crystal, space group, system, theory, volume [Å³/atom], experiment
NaBaSnBiO6, F-43m, -, DFT (PBEsol), 14.3, -
NbPF, "Cmmm, #65", -, PET-MAD-S 1.6 (machine-learned potential), 16.3, -
Hf2ZrBa3O9, "P4/mmm, #123", -, r2SCAN meta-GGA, 14.7, -
Th2CeO6, Immm, +1.6% uniaxial strain along [001], r2SCAN+D4, 14.2, -
θ-Al2O3, "C2/m, #12", -2% equibiaxial strain in (001), PET-MAD-S 1.6 (machine-learned potential), 9.1, unstrained Al2O3 (C2/m): volume = 9.37 Å³/atom (diffraction)
CdFeCs2C6N6, "Fm-3m, #225", -2.4% equibiaxial strain in (001), SevenNet-0 (machine-learned potential), 19.2, -
2H-SiC, P63mc, +0.75% biaxial strain in the (0001) plane, DFT (PBE), 10.6, unstrained SiC (P63mc): volume = 10.34 Å³/atom (diffraction)
chalcopyrite SnZnAs2, -, -, PBEsol+D3(BJ), 24.2, volume = 25.04 Å³/atom (diffraction)
wurtzite CdS, -, +2.4% [0001] uniaxial strain, Stillinger-Weber (force field), 25.2, unstrained CdS (P63mc): volume = 25.12 Å³/atom (diffraction)
MgGeZn2O4, Cm, -, DFT (PBE), 12.8, -
L12 PdCu3, Pm-3m, -, r2SCAN meta-GGA, 12.4, volume = 12.56 Å³/atom (diffraction)
Cd4SSeTe2, Cm, -, PET-MAD-S 1.6 (machine-learned potential), 31.0, -
TiVGeSi3, C2, -, DFT (PBE), 13.9, -
AlNb, "P4/mmm, #123", -, SevenNet-l3i5 (machine-learned potential), 16.8, -
Sn2Cd2SeTe3, "P4/mmm, #123", -, MACE-MPA-0 (machine-learned potential), 29.4, -
Hg4CdTe5, "I-4m2, #119", -, DFT (PBE), 36.9, -
RhLaGe3, "I4mm, #107", +1% equibiaxial strain in (001), PET-OMAD-S (machine-learned potential), 19.5, -
WC-type HfN, -, -, r2SCAN meta-GGA, 11.8, HfN (Fm-3m): volume = 11.53 Å³/atom (diffraction)
SbTaC2, "R3m, #160", -, PBE+D3(BJ), 18.1, -
AlGa7As8, "Cm, #8", +2% equibiaxial strain in (100), PET-OMAD-S (machine-learned potential), 23.5, -
rock-salt NbC, -, -, MEAM (force field), 11.9, volume = 11.16 Å³/atom (diffraction)
PbSiCSn, "R3m, #160", -, rev-vdW-DF2, 21.0, -
Ga4TeSeS2, "P3m1, #156", -, r2SCAN+D4, 24.5, -
trigonal Te, "P3121, #152", -, r2SCAN+rVV10, 34.3, volume = 33.99 Å³/atom (diffraction)